## V [Im-3m]
MS2 results
bulk modulus B: 216 GPa
experiment: bulk modulus = 162 GPa

## C15 ZrW2
PET-OMat-S (machine-learned potential) results
E_f: -0.13 eV per atom

## BaAlSiH [P3m1]
PBEsol on HSE06 bands+SOC results
remark: doubtful
electron mobility (directional average, 300 K): 123.1 cm²/(V s)
electron mobility perpendicular to the c axis at 300 K: 161.9 cm²/(V s)

## ordered Ga0.5Al0.5P [P-4m2], (001) plane strained biaxially by -2%
SevenNet-0 (machine-learned potential) results
E(ε) − E(0): 4.929 meV per atom
average in-plane normal stress (+ tensile, − compressive): -1.935 GPa

## ordered ZnS0.5Te0.5 [R3m], -1.5% strain applied along the [0001] axis
DFT (LDA) results
mh* (harmonic average over directions): 0.200 m₀
E(ε) − E(0): 1.591 meV per atom
σ_uniaxial (tensile > 0): -1.451 GPa

## Ga2AlP3 [I-4m2]
RPBE results
computed lowest direct band-gap energy E_dir: 1.736 eV

## NaCl-type cesium fluoride, (001) plane strained biaxially by -3%
DFT-r2SCAN results
mean atomic volume: 26.0 Å³/atom
experiment: unstrained CsF (Fm-3m): volume = 27.11 Å³/atom (diffraction)

## ordered Hf0.25Ti0.75C [Pm-3m]
DFT-PBEsol results
bulk modulus B: 259 GPa

## HfNiGe [F-43m], -1.2% biaxial strain in the (001) plane
HSE03 results
remark: doubtful: the run may have ended in a false, metastable or unconverged electronic or spin state
computed lowest direct band-gap energy E_dir: 1.463 eV

## CaC2-type barium peroxide, at 7.5 GPa
DFT-r2SCAN results
mh* (harmonic average over directions): 2.921 m₀

## Ca3MgO4 [Pm-3m]
PET-OMAD-S (machine-learned potential) results
remark: doubtful: the cell and its end members may not have kept one structure
formation energy referenced to the Fm-3m phases of CaO and MgO: 94.25 meV per atom

## TiWN2 [P-6m2]
DFT-r2SCAN results
softest optical mode frequency at q = 0 (negative if unstable): 221.5 cm⁻¹

## antifluorite potassium telluride, (001) plane strained biaxially by +1%
DFT-r2SCAN results
E(ε) − E(0): 0.671 meV per atom
average in-plane normal stress (+ tensile, − compressive): 0.255 GPa

## calcite-type scandium borate
DFT-PBEsol results
mh* (harmonic average over directions): 1.621 m₀
modulus of rigidity (Hill average): 80.70 GPa
VRH Young's modulus: 209.4 GPa
C11: 339.3 GPa
C12: 136.8 GPa

## AlBP2 [P-4m2], (110) plane strained biaxially by -1.5%
DFT-PBEsol results
remark: without LO-TO splitting
top zone-centre optical mode: 676 cm⁻¹

## cubic boron arsenide [F-43m], at 9 GPa
GFN1-xTB (tight binding) results
mean atomic volume: 12.4 Å³/atom
experiment: BAs (F-43m) at ambient pressure: volume = 13.63 Å³/atom (diffraction)

## SrNa [Pm-3m]
DFT-PBEsol results
electrical resistivity at 300 K: 6.9 micro-ohm cm

## tetragonal zinc fluoride
DFT-PBE results
mean atomic volume: 12.2 Å³/atom
experiment: volume = 11.56 Å³/atom (diffraction)

## HfPtSi [F-43m]
PET-OMat-S (machine-learned potential) results
softest optical mode frequency at q = 0 (negative if unstable): 178.2 cm⁻¹

## Zr3CN [R3m]
DFT-PBE results
remark: doubtful: it includes the strain energy of another functional's geometry
E_f: -1.12 eV per atom

## MgHgS2 [P-4m2]
DFT-PBE results
mh* (harmonic average over directions): 0.351 m₀

## MoTaNbC3 [I4mm]
DFT-PBEsol results
C33: 738.1 GPa
C44: 156.0 GPa
free-carrier plasma energy averaged over all directions: 6.211 eV
basal-plane Drude plasma energy ħω_p: 7.142 eV
intraband plasma energy for polarisation parallel to the c axis: 3.704 eV
(ρλ)_avg over directions: 8.553 10⁻¹⁶ Ω m²

## AuCu3-type YIn3
rev-vdW-DF2 results
remark: without LO-TO splitting
top zone-centre optical mode: 163 cm⁻¹

## cubic cadmium sulfide [F-43m], +4.5% biaxial strain parallel to (001), zero out-of-plane strain
HSE06@PBE results
computed lowest direct band-gap energy E_dir: 1.718 eV
experiment: unstrained CdS (zincblende, F-43m): band gap = 2.4 eV (300 K, direct)